CuFeO3 (space group R-3), gap: HSE06, wavelength: 589, thickness: 500 / r2SCAN+U with independent particles and HSE06's gap, at long wavelengths / independent-particle refractive index in the long-wavelength limit 3.15 / IPA birefringence Δn(0) in the static limit 0.095
BaYCuS3 (space group Cmcm), gap: HSE06, wavelength: 589, thickness: 500 / r2SCAN with independent particles and HSE06's gap, at long wavelengths / independent-particle refractive index in the long-wavelength limit 2.401 / IPA birefringence Δn(0) in the static limit 0.075
germanium diselenide (space group Fdd2), gap: HSE06, wavelength: 589, thickness: 500 / r2SCAN with independent particles and HSE06's gap, at long wavelengths / independent-particle refractive index in the long-wavelength limit 2.57 / IPA birefringence Δn(0) in the static limit 0.064; vs measured: GeSe2 (phase not stated): refractive index = 3.32 (at 589 nm, greatest principal value)
tetragonal rutile tin dioxide, gap: G0W0, wavelength: 193, thickness: 500 / r2SCAN with independent particles and G0W0's gap, at long wavelengths / independent-particle refractive index in the long-wavelength limit 1.91 / IPA birefringence Δn(0) in the static limit 0.077; vs measured: refractive index = 1.997 (at 589 nm), size of the birefringence = 0.096 (cassiterite, at 589 nm, mean value, natural mineral)
SbScTe (space group Pnma), gap: HSE06, wavelength: 589, thickness: 500 / r2SCAN with independent particles and HSE06's gap, at long wavelengths / independent-particle refractive index in the long-wavelength limit 5.031 / IPA birefringence Δn(0) in the static limit 1.326
PbSb2O6-type CaSb2O6 (space group P-31m), gap: G0W0, wavelength: 589, thickness: 500 / r2SCAN with independent particles and G0W0's gap, at long wavelengths / independent-particle refractive index in the long-wavelength limit 1.76 / IPA birefringence Δn(0) in the static limit 0.059
O7Rb4V2 (space group C2/m), gap: own, wavelength: 589, thickness: 300 / r2SCAN+U with independent particles and r2SCAN+U's gap, at long wavelengths / independent-particle refractive index in the long-wavelength limit 1.83 / IPA birefringence Δn(0) in the static limit 0.112
lanthanum stannate (space group P2_1/c), gap: HSE06, wavelength: 589, thickness: 500 / r2SCAN with independent particles and HSE06's gap, at long wavelengths / independent-particle refractive index in the long-wavelength limit 1.95 / IPA birefringence Δn(0) in the static limit 0.041
SrV2O5 (space group Pmmn), gap: own, wavelength: 633, thickness: 200 / r2SCAN+U with independent particles and r2SCAN+U's gap, at long wavelengths / independent-particle refractive index in the long-wavelength limit 2.13 / IPA birefringence Δn(0) in the static limit 0.149
GeTe3 (space group P2_1/c), gap: own, wavelength: 589, thickness: 500 / r2SCAN with independent particles and HSEsol's gap, at long wavelengths / independent-particle refractive index in the long-wavelength limit 3.79 / IPA birefringence Δn(0) in the static limit 0.689
2H-copper scandium oxide (space group P6_3/mmc), gap: HSE06, wavelength: 589, thickness: 500 / r2SCAN with independent particles and HSE06's gap, at long wavelengths / independent-particle refractive index in the long-wavelength limit 2.19 / IPA birefringence Δn(0) in the static limit 0.160
calcite-type lutetium borate, gap: HSE06, wavelength: 470, thickness: 500 / r2SCAN with independent particles and HSE06's gap, at long wavelengths / independent-particle refractive index in the long-wavelength limit 1.777 / IPA birefringence Δn(0) in the static limit 0.054
stannite-type copper zinc germanium sulfide, gap: HSE06, wavelength: 589, thickness: 500 / r2SCAN with independent particles and HSE06's gap, at long wavelengths / independent-particle refractive index in the long-wavelength limit 2.624 / IPA birefringence Δn(0) in the static limit 0.121; vs measured: Cu2ZnGeS4 (I-4): refractive index = 2.65 (at 886 nm, variable-angle spectroscopic ellipsometry)
cristobalite-type boron phosphate (space group I-4), gap: HSE06, wavelength: 589, thickness: 500 / r2SCAN with independent particles and HSE06's gap, at long wavelengths / independent-particle refractive index in the long-wavelength limit 1.585 / IPA birefringence Δn(0) in the static limit 0.012; vs measured: refractive index = 1.597 (high-cristobalite type, at 589 nm, mean index), size of the birefringence = 0.0056 (at 589 nm)
tin niobate (space group C2/c), gap: HSE06, wavelength: 589, thickness: 500 / r2SCAN with independent particles and HSE06's gap, at long wavelengths / independent-particle refractive index in the long-wavelength limit 2.43 / IPA birefringence Δn(0) in the static limit 0.217
MgP2 (space group Pna21), gap: HSE06, wavelength: 589, thickness: 500 / r2SCAN with independent particles and HSE06's gap, at long wavelengths / independent-particle refractive index in the long-wavelength limit 2.61 / IPA birefringence Δn(0) in the static limit 0.186
rhombohedral iron(III) fluoride (space group R-3c), gap: HSE06, wavelength: 589, thickness: 500 / r2SCAN+rVV10 with independent particles and HSE06's gap, at long wavelengths / independent-particle refractive index in the long-wavelength limit 1.63 / IPA birefringence Δn(0) in the static limit 0.019; vs measured: refractive index = 1.54 (rhombohedral, single crystal, at 525 nm)
CrIn3O6 (space group Ia-3), gap: own, wavelength: 589, thickness: 500 / r2SCAN+U with independent particles and r2SCAN+U's gap, at long wavelengths / independent-particle refractive index in the long-wavelength limit 2.13 / IPA birefringence Δn(0) in the static limit 0.000
Ag2S2SeSn (space group Cmc2_1), gap: HSE06, wavelength: 589, thickness: 500 / r2SCAN with independent particles and HSE06's gap, at long wavelengths / independent-particle refractive index in the long-wavelength limit 2.761 / IPA birefringence Δn(0) in the static limit 0.150
GeIn2Te (space group I-42d), gap: HSE06, wavelength: 589, thickness: 500 / r2SCAN with independent particles and HSE06's gap, at long wavelengths / independent-particle refractive index in the long-wavelength limit 3.67 / IPA birefringence Δn(0) in the static limit 0.025
Bi2Se2Te (space group Pnma), gap: HSE06, wavelength: 589, thickness: 500 / r2SCAN with independent particles and HSE06's gap, at long wavelengths / independent-particle refractive index in the long-wavelength limit 4.03 / IPA birefringence Δn(0) in the static limit 0.626
orthorhombic perovskite calcium manganite, gap: own, wavelength: 589, thickness: 30 / r2SCAN with independent particles and r2SCAN's gap, at long wavelengths / independent-particle refractive index in the long-wavelength limit 2.89 / IPA birefringence Δn(0) in the static limit 0.021
orthorhombic germanium disulfide, gap: HSE06, wavelength: 589, thickness: 500 / r2SCAN with independent particles and HSE06's gap, at long wavelengths / independent-particle refractive index in the long-wavelength limit 2.28 / IPA birefringence Δn(0) in the static limit 0.048; vs measured: refractive index = 2.3 (orthorhombic, single crystal, greatest principal value, yellow light)
BLiO4Si (space group I-4), gap: HSE06, wavelength: 589, thickness: 500 / r2SCAN+rVV10 with independent particles and HSE06's gap, at long wavelengths / independent-particle refractive index in the long-wavelength limit 1.593 / IPA birefringence Δn(0) in the static limit 0.002
Y2Te4O11 (space group C2/c), gap: HSE06, wavelength: 589, thickness: 500 / r2SCAN with independent particles and HSE06's gap, at long wavelengths / independent-particle refractive index in the long-wavelength limit 2.05 / IPA birefringence Δn(0) in the static limit 0.231
Cd2Ge7O16 (space group P-4b2), gap: HSE06, wavelength: 589, thickness: 500 / r2SCAN with independent particles and HSE06's gap, at long wavelengths / independent-particle refractive index in the long-wavelength limit 1.813 / IPA birefringence Δn(0) in the static limit 0.003
O11Te4Tm2 (space group C2/c), gap: own, wavelength: 589, thickness: 500 / r2SCAN with independent particles and r2SCANh's gap, at long wavelengths / independent-particle refractive index in the long-wavelength limit 2.09 / IPA birefringence Δn(0) in the static limit 0.237
InS3Si (space group P-31m), gap: HSE06, wavelength: 589, thickness: 500 / r2SCAN with independent particles and HSE06's gap, at long wavelengths / independent-particle refractive index in the long-wavelength limit 2.34 / IPA birefringence Δn(0) in the static limit 0.256
O4TiV2 (space group Fd-3m), gap: HSE06, wavelength: 589, thickness: 30 / r2SCAN+U with independent particles and HSE06's gap, at long wavelengths / independent-particle refractive index in the long-wavelength limit 2.48 / IPA birefringence Δn(0) in the static limit 0.011
α-strontium phosphate, gap: HSE06, wavelength: 589, thickness: 500 / r2SCAN with independent particles and HSE06's gap, at long wavelengths / independent-particle refractive index in the long-wavelength limit 1.706 / IPA birefringence Δn(0) in the static limit 0.005
CrVO4-type titanium(III) phosphate, gap: HSE06, wavelength: 193, thickness: 500 / r2SCAN+U with independent particles and HSE06's gap, at long wavelengths / independent-particle refractive index in the long-wavelength limit 1.81 / IPA birefringence Δn(0) in the static limit 0.124
Cl3I3La2 (space group P-6), gap: HSE06, wavelength: 589, thickness: 500 / r2SCAN with independent particles and HSE06's gap, at long wavelengths / independent-particle refractive index in the long-wavelength limit 2.10 / IPA birefringence Δn(0) in the static limit 0.025